| Formula | Space group | System | Functional | Calculated band-gap energy [eV] | observed |
|---|---|---|---|---|---|
| cubic dimagnesium silicide | - | -1% biaxial strain in the (110) plane | r2SCAN meta-GGA | 0.35 | unstrained Mg2Si (cubic, Fm-3m): band gap = 0.77 eV |
| rhombohedral C2 Mo1 Ti1 | R-3m, No. 166 | - | optB88-vdW | 0.00 | - |
| rock-salt AgCl | Fm-3m | started as P21/m | GW (G0W0@PBE) | 2.29 | band gap = 3.2 eV (298 K) |
| wurtzite cadmium(II) selenide | P6_3mc, No. 186 | - | HSE06 hybrid DFT | 1.31 | band gap = 1.8 eV (hexagonal) |
| hexagonal lanthanum scandium oxide | P-6m2, No. 187 | at 3 GPa | B3LYP | 3.30 | LaScO3 (Pnma) at ambient pressure: band gap = 6.0 eV (onset of optical conductivity) |
| hexagonal Ag5 Sr1 | P6/mmm, No. 191 | - | DFT-LDA | 0.00 | - |
| hexagonal As1 K1 Sn1 | P6_3mc, No. 186 | - | HSE06@PBE | 0.84 | band gap = 0.65 eV (powder, diffuse reflectance) |
| elemental gallium-I | - | +1.8% shear strain between [010] and [001] | r2SCAN meta-GGA | 0.00 | unstrained Ga (Cmce): band gap = 0 eV (a metal, no gap) |
| orthorhombic Al1 B1 N1 P1 | Pmm2, No. 25 | - | DFT (PBE) | 0.00 | - |
| anatase titanium(IV) oxide | - | - | DFT-LDA | 2.04 | band gap = 3.23 eV (anatase) |
| rhombohedral sodium azide | - | -0.8% biaxial strain in the (0001) plane | HSE06@PBE | 5.25 | - |
| ZB gallium monoarsenide | - | at 8 GPa | HSE06@PBE | 1.86 | GaAs (F-43m) at ambient pressure: band gap = 1.43 eV (bulk) |
| rock-salt strontium monoxide | - | at 6 GPa | PBE0@PBE | 5.73 | SrO (Fm-3m) at ambient pressure: band gap = 5.7 eV |
| trigonal Ni2 Pt3 | P-3m1, No. 164 | - | DFT (PBEsol) | 0.00 | - |
| cubic lithium fluoride | Fm-3m, No. 225 | +1% biaxial strain in the (111) plane, other dimensions held | PBEsol+D3(BJ) | 8.87 | unstrained LiF (Fm-3m): band gap = 13.6 eV (direct, at zone centre) |
| orthorhombic Hf1 O4 Sn1 | Cmmm, No. 65 | - | DFT (PBEsol) | 2.29 | - |